Calculated properties

Ta3VS10 (Amm2) was studied in PET-OMAD-S (machine-learned potential), where its volume equals 27 Å³/atom.
Within PBE, Tm2MnB4 (Ibam) is found to have a volume of 15 Å³/atom.
Within GFN1-xTB (tight binding), silicon carbide (Imm2) (remark: doubtful: it relaxed to a cell whose proportions differ from the given one's by over 8%) is found to have a volume of 11 Å³/atom. As measured, SiC (24-layer polytype, R3m) has a volume of 10.37 Å³/atom (diffraction).
Al5PAs4 (R3m) was studied in GFN1-xTB (tight binding), where its volume equals 22 Å³/atom.